DFT results

crystal; symmetry; case; experiment; method; remark; result
PtPdS4; -; sheet, +3% biaxial strain in its plane; -; rev-vdW-DF2; -; E_vac − E_CBM 5.2 eV
YScGaN3; No. 8; -3% (001) biaxial strain, out-of-plane dimension fixed; -; PBEsol; -; effective mass of electrons 0.23 m_0
RbB3C5; No. 38; -; -; PBEsol; -; heat of formation 0.2 eV/atom
ZnGa2S4 (zinc thiogallate); -; two-dimensional crystal; -; HSE06; -; E_vac − E_CBM 3.4 eV
ordered Sn2.5Ge0.5C2; No. 160; pressurized to 15 GPa; -; PBEsol; -; density of states N(E) averaged over approximately E_F ± 0.2 eV 0.167 states/eV per atom
cubic strontium titanium oxide; No. 221; pressurized to 6 GPa; SrTiO3 (Pm-3m) at ambient pressure: band gap = 3.2 eV (bulk); LDA; -; calculated band gap 1.8 eV
wurtzite AlN; P63mc; +2% biaxial strain in the (0001) plane; -; r²SCAN; -; strain perpendicular to the (0001) plane -1.156 %
In2GaAlAs4; Pmm2; +1.5% biaxial strain in the (100) plane, other dimensions held; -; PET-OMat-S (machine-learned potential); -; "elastic strain energy 4.774 meV/atom; mean in-plane stress σ_∥ (positive = tensile) 1.864 GPa"
beta-HGaO2; Pmn21; -; HGaO2 (Pnma): band gap = 4.9 eV (nanostructure, UV-vis absorption); GW (G₀W₀@PBE); -; calculated band gap 5.5 eV
ordered CdS0.75Se0.25; No. 25; -; -; PBEsol; -; atomic volume 26 Å³/atom
Sr2FeI6; No. 225; -; -; PBE; doubtful: it includes the strain energy of another functional's geometry; heat of formation -1.0 eV/atom
KCa4AsO3; No. 187; -3% isotropic strain within the (10-10) plane; -; PBEsol; -; calculated band gap 1.2 eV
LaY4N5; R-3m; +2% biaxial strain in the (0001) plane; -; PBE; -; "elastic strain energy 12.14 meV/atom; mean in-plane stress σ_∥ (positive = tensile) 6.095 GPa"
CaCdPF; No. 129; -; -; r2SCAN+rVV10+SOC; -; atomic volume 18 Å³/atom
InFeO3; No. 161; non-spin-polarized; -; PBE+U; doubtful: it includes the strain energy of another functional's geometry; energy relative to the ferromagnetically initialized state 1487 meV per Fe atom
AuFe; No. 166; constrained to the NiFe lattice; -; PBEsol; -; "mean nearest-neighbor separation 2.481 Å; average of the 12 shortest interatomic distances from the Au site 2.487 Å"
cubic cesium silver bismuth chloride; -; -; -; r²SCAN; -; effective mass of electrons 0.38 m_0
ordered Sn0.5Si0.5O2; No. 3; -; -; r²SCAN; -; calculated E_g^dir 2.902 eV
ordered AlIn0.5Ga0.5O3; No. 146; pressurized to 6 GPa; -; BLYP+D3; -; atomic volume 10 Å³/atom
BaNi2As2O8; No. 148; -; -; TPSS; -; net magnetic moment μ 0.0 Bohr magnetons per atom
MnWO4; Cmmm; spins ferromagnetic; MnWO4 (wolframite, monoclinic P2/c): ordered moment = 4.5 μB (for Mn, 9 K, neutron diffraction); revPBE; -; "density of states N(E) averaged over approximately E_F ± 0.4 eV 0.294 states/eV per atom; spin polarisation near the Fermi level 45.08 %; highest spin magnetic moment among all atomic sites 4.011 μ_B"
ordered In0.25Ga0.75N; No. 8; -; In0.25Ga0.75N (alloy, P63mc): band gap = 2.55 eV (film, 105 nm, 295 K, optical transmission); PBEsol; -; calculated E_g^dir 0.980 eV
ordered BaFe2S1.5Se1.5; No. 38; -; -; r²SCAN; doubtful: it includes the strain energy of another functional's geometry; heat of formation -0.8 eV/atom
Ni9Sn2Sb; No. 139; -; -; SevenNet-l3i5 (machine-learned potential); -; lowest zone-center optical phonon frequency (negative if imaginary) 74.71 cm⁻¹
VW2SiGe5; No. 8; -; -; r2SCAN+SOC; doubtful: it includes the strain energy of another functional's geometry; heat of formation 0.0 eV/atom
SbNi2GaO6; No. 146; -; -; PBE+U; -; atomic volume 11 Å³/atom
Sc3In2AlN6; No. 12; -2.4% isotropic strain within the (001) plane; -; PBEsol; -; "lattice parameter along the a axis 10.28 Å; b lattice parameter 3.098 Å; c-axis length 9.018 Å; D_calc 6.055 g cm⁻³; mean nearest-neighbor separation 2.155 Å; shortest N–neighbor distance in the first coordination shell 2.079 Å"
NbMoS2Se2; No. 156; -; -; LDA; -; atomic volume 19 Å³/atom
CdHgZnSe3; Imm2; -; -; SevenNet-l3i5 (machine-learned potential); -; bulk modulus K 47 GPa
SrBiSbO6; No. 149; pressurized to 20 GPa; -; HSEsol; -; calculated band gap 3.5 eV
Ge2Sn9C; No. 156; -; -; PET-MAD-S 1.6 (machine-learned potential); without LO-TO splitting; ω_max(Γ) 549 cm⁻¹
La2AuCoSb4; No. 115; -; -; LDA; -; net magnetic moment μ 0.2 Bohr magnetons per atom